According to r²SCAN, Sn$_8$Ge [P1] has a net magnetic moment μ of 0.00 Bohr magnetons per atom.
According to Boltzmann equation in PET-MAD, on a structure that the potential relaxed and DFT didn't, V$_2$Be$_2$CaO$_8$ [P$\bar{3}$] (temperature: 300) has an off-diagonal share of the lattice thermal conductivity at 300 K in an MLIP-based BTE calculation of 3.21 %, a fraction of the scattering of heat-carrying phonons arising from four-phonon (4ph) processes at 300 K in a Boltzmann transport calculation with a machine learning interatomic potential (MLIP) of 6.1 %, a phonon mean free path at which the normalized cumulative κ$_L$ reaches 0.5 (BTE with an MLFF, T = 300 K) of 25.6 nm, a MLIP lattice thermal conductivity in the a direction at 300 K from the phonon BTE of 9.08 W/(m K), a phononic thermal conductivity κ$_{ph}$ parallel to the crystallographic b axis at 300 K from the BTE with a machine learning potential (MLP) of 9.08 W/(m K) and a c-axis lattice thermal conductivity at 300 K from the Boltzmann transport equation with a machine-learned potential of 6.65 W/(m K).
According to vdW-DF3-opt2, In$_2$Nb$_2$CS$_2$ [R$\bar{3}$m] has a mass per unit volume of 6.17 g/cm3, a decomposition energy ΔE$_d$ (compound minus competing phases) of 11 meV/atom and a N(E$_F$) of 0.34 per eV per atom.
According to r2SCAN+U, Ni$_9$O$_{14}$ [C2/m] has a largest atom-resolved magnetic moment of 1.65 Bohr magnetons, a saturation magnetization of 0.00 T and an energy change from FM to the most stable non-FM ordering of -83 meV per magnetic atom.
According to HSE06, BiYTeO$_6$ [P2$_1$2$_1$2$_1$] has a computed E$_{gap}$ of 4.26 eV.
At the r²SCAN level, AuLa$_2$Si$_3$ [P$\bar{6}$m2] shows a net magnetic moment μ of 0.00 Bohr magnetons per atom.
At the r²SCAN level, LiGe [Imma] shows a formation energy of -0.21 eV per atom.
According to r²SCAN, AlSbO$_4$ [Pbcn] has a computed E$_{gap}$ of 2.26 eV.
At the r2SCANh level, Ba2BiTaO6 [C2/m] shows a formation energy of -2.76 eV per atom.
According to r2SCAN+U, MnGe$_2$O$_6$ [P4$_2$/mnm] has a mass per unit volume of 5.87 g/cm3 and a decomposition energy ΔE$_d$ (compound minus competing phases) of 0 meV/atom.
At the Boltzmann equation in r2SCAN+rVV10 level, Sn$_2$In$_6$Cd$_2$AsP$_9$ [C2] shows a wave-like tunneling fraction of the lattice thermal conductivity at 300 K from the Boltzmann transport equation with r2SCAN of 0.87 %, a κ$_{ph}$ anisotropy ratio (max/min, 300 K, r2SCAN-BTE) of 1.26, a r2SCAN BTE phonon thermal conductivity κ$_{ph}$ in the direction of poorest heat conduction at 300 K of 14.51 W/(m K), a r2SCAN BTE mode-averaged phonon linewidth normalized by frequency at 300 K of 0.47 % and a direction-averaged lattice thermal conductivity κ$_L$ at 300 K from dispersion-corrected r2SCAN of 16.7 W/(m K).
At the r²SCAN level, HP-Bi$_2$O$_3$ shows a r2SCAN electronic dielectric constant of 6.68.
According to r²SCAN, ZnAgLaTeO$_6$ [P2$_1$] has an atomic volume of 12.4 Å^3/atom.
According to r2SCAN with the gap of HSE06, with independent particles, TiZrBa$_2$O$_6$ [Fm$\bar{3}$m] (gap: HSE06, wavelength: 193, period: 100, width: 30, height: 150) has a film RI at 193 nm of 2.35 and an imaginary refractive index k of the film at 193 nm of 0.34.
At the r2SCAN+U level, VTaO$_5$ [Cc] shows a K$_0$ of 53 GPa.
At the the Bethe-Salpeter equation for an X-ray absorption spectrum (on r2SCAN's bands) level, ClF$_8$B [Amm2] shows a BSE-calculated cross-section σ at the first peak of the chlorine K-edge NEXAFS spectrum of 0.82 Mb.
According to r²SCAN, ScMg$_2$KS$_4$ [P$\bar{3}$m1] has a mass per unit volume of 2.36 g/cm3, a decomposition energy ΔE$_d$ (compound minus competing phases) of 43 meV/atom and a cohesion energy of 4.32 eV per atom.
According to HSE06+TS, alpha-Sb$_2$Te$_3$ (scheme: MBD-FI, parts: layers) has a HSE06+TS exfoliation energy of 16.2 meV/Å^2.
At the r²SCAN level, TaScSrBaO$_6$ [I$\bar{4}$] shows a net magnetic moment μ of 0.00 Bohr magnetons per atom.
At the r²SCAN level, PbLaY3Ge3O13 [P63] (remark: with spin-orbit coupling) shows a decomposition energy ΔE$_d$ (compound minus competing phases) of 33 meV/atom.
In the lab, VLiK2O4 (C2/m) shows a volume of 15.24 Å³/atom (diffraction). At the r²SCAN level, VLiK$_2$O$_4$ [Cmc2$_1$] shows an atomic volume of 15.5 Å^3/atom.
At the r2SCAN+rVV10 level, W$_3$TeSe$_4$S [Cm] shows a formation energy of -0.56 eV per atom.
According to r²SCAN, TlWTi$_2$ [Fm$\bar{3}$m] has an atomic volume of 17.3 Å^3/atom.
At the PBEsol level, Pt$_4$TiSc$_3$ [Im$\bar{3}$m] shows a mass per unit volume of 11.89 g/cm3, a decomposition energy ΔE$_d$ (compound minus competing phases) of 68 meV/atom and a N(E$_F$) of 0.86 per eV per atom.
At the r2SCAN+rVV10 level, CsGaSb4(013) surface [Pnma] shows a surface energy per unit area of 0.56 J/m².
According to r²SCAN, VKCl$_6$ [C2/c] has an atomic volume of 25.2 Å^3/atom.
At the r2SCAN+rVV10 level, Be$_2$ClF$_7$ [Cc] shows an atomic volume of 12.5 Å^3/atom.
According to HSE06, ErMn2H6 [F-43m] (remark: 4f levels left out) has a computed minimum direct energy gap of 2.84 eV.
At the AMSET without the carriers' screening of phonons (r2SCAN's bands fitted to HSE06's, with spin-orbit coupling) level, Cu$_3$CsS$_2$ [P$\bar{3}$m1] (temperature: 900, bands: hse06, carriers: holes, doping: 19) shows an AMSET hole drift mobility at T = 900 K of 3 cm²/(V s), a second-best-axis μ$_p$ at 900 K computed with AMSET of 4 cm²/(V s), a relative contribution of polar optical phonons to hole scattering in the pure crystal at 900 K of 98 %, a Fröhlich scattering rate for holes in the pristine material at 900 K of 517.8 per ps, an AMSET-calculated mobility at 900 K for a hole concentration of 10¹⁹ cm⁻³ of 3 cm²/(V s) and a p-type conductivity at p = 10¹⁹ cm⁻³ and 900 K (AMSET) of 4 S/cm.
At the PBEsol level, Ti$_2$SiN [P6$_3$/mmc] shows a lowest principal resistivity ρ$_{min}$ at 300 K (phonon scattering only) of 8.79 μΩ-cm, a ρ$_{max}$/ρ$_{min}$ over crystal directions of 4.65, an electron-phonon resistivity at 77 K in the Ziman approximation of 0.93 μΩ-cm, a phonon-limited temperature coefficient of resistivity α (300 K) of 0.444 % per K, an electron momentum relaxation time at 300 K (Drude model) of 17.5 fs and a plasma frequency (PBEsol) of 4.85 eV.
At the PBEsol level, InNb$_2$Hf$_2$ [P4/nmm] shows an atomic volume of 19.8 Å^3/atom.
At the HSE06 level, Li6C3Cl2 [P21/c] (temperature: 300) shows a phonon thermal conductivity in the direction of highest conductivity at 300 K from HSE06 Boltzmann transport calculations of 2.32 W/(m K), a mean lattice contribution to the thermal conductivity at 300 K with all elements monoisotopic (Boltzmann equation, HSE06) of 2.14 W/(m K), a relative contribution of four-phonon processes to the scattering of heat-carrying modes at 300 K, from the Boltzmann transport equation with HSE06 of 15.1 %, a cutoff MFP giving half of the total lattice thermal conductivity at 300 K by the BTE with the HSE06 hybrid functional of 13.4 nm, a lattice thermal conductivity along the a axis at 300 K from the Boltzmann transport equation with HSE06 of 2.09 W/(m K) and a HSE06 phonon thermal conductivity in the b direction at 300 K from Boltzmann transport theory of 2.32 W/(m K).